[DFT-PBEsol] zinc-blende Si0.5Ge0.5: volume = 21.5 Å³/atom
[EAM (force field)] Ni3Pd (P-6m2): elastic constant C44 = 42.22 GPa, Poisson's ratio (Hill average) = 0.327, longitudinal speed of sound in a polycrystal = 4.709 km/s, transverse speed of sound in a polycrystal = 2.386 km/s, elastic Debye temperature = 346.4 K
[SevenNet-0 (machine-learned potential)] AlCu2Ru (F-43m, cubic): lowest optical phonon at the zone centre (negative if imaginary) = 150.7 cm⁻¹
[SevenNet-l3i5 (machine-learned potential)] C54 TiSi2 (Fddd), at 1.5 GPa: volume = 14.0 Å³/atom; vs experiment: TiSi2 (Fddd) at ambient pressure: volume 14.14 Å³/atom (diffraction)
[DFT (LDA)] ZnMgGe2O6 (R3, rhombohedral), +1.2% uniaxial strain along [11-20]: mean electron mass = 0.27 m_e
[DFT-PBE] ordered Ga0.5Al0.5As (C222, orthorhombic), +1.5% biaxial strain in the (010) plane: volume = 24.2 Å³/atom
[DFT-PBEsol] Nb2ZrSnO8 (Pmm2, orthorhombic): computed band gap = 0.00 eV
[DFT-PBEsol] ordered NaCl0.6Br0.4 (Immm, orthorhombic): mean electron mass = 0.35 m_e
[PBE+U] FeRb2CsO3 (C2/m, monoclinic): energy of formation = -1.58 eV/atom
[Stillinger-Weber (force field)] ZnHg2Cd2Te5 (Imm2, orthorhombic): lowest optical phonon at the zone centre (negative if imaginary) = 32.05 cm⁻¹
[r²SCAN+D3(BJ)] beta-CuI (P-3m1, trigonal): lattice constant a = 4.096 Å, lattice constant c = 7.193 Å, density = 6.051 g/cm³, mean distance to the nearest neighbour = 2.576 Å, shortest distance from Cu to another atom = 2.576 Å; vs experiment: CuI (P-3m1): a = 4.15 Å (nanostructure, high-resolution TEM and selected-area electron diffraction); CuI (marshite, F-43m): density 5.63 g/cm³
[HSE06@PBE] SiO2 (P2_13, cubic): computed smallest direct gap = 7.483 eV; vs experiment: SiO2 (P42/mnm): optical gap 8.75 eV (single crystal, 290 K, optical absorption threshold)